DFT results

| Crystal | Space group | Case | Method | Result | expt. |
|---|---|---|---|---|---|
| In3Al3As4P2 | Cm | - | r²SCAN | formation energy -0.50 eV per atom | - |
| Pd6AuCu | P4/mmm, #123 | ε_[001] = +1.2%, uniaxial | MACE-MPA-0 (machine-learned potential) | energy relative to the unstrained cell 0.512 meV/atom; uniaxial stress, positive in tension 0.915 GPa | - |
| Ga3Al3N5P | Pmm2, #25 | ε_[010] = -1%, uniaxial | LDA | density of states within about 0.4 eV of the Fermi level 0.044 states/eV per atom | - |
| PtCo3Al | Imm2, #44 | - | PBEsol | formation energy -0.27 eV per atom | - |
| Ba2MnO3 | P-3m1, #164 | at p = 4 GPa | HSE06 | largest spin moment on one atom 4.583 μB | - |
| 3R-GaCuO2 | - | - | HSE06 | computed band gap 2.44 eV | band gap = 2.55 eV (powder, optical absorption) |
| GaSeBr7 | Pc, #7 | ε_[100] = +2%, uniaxial | r²SCAN+D3(BJ) | mean electron effective mass 2.26 electron masses | - |
| Mg4SSe2Te | Ama2, #40 | - | HSE06 | onset of strong absorption (10 per μm) 4.709 eV; reflectance at 589 nm 13.73 %; refractive index at 589 nm 2.177; extinction coefficient at 589 nm 0.000; refractive index at 193 nm 2.508; extinction coefficient at 193 nm 1.774 | - |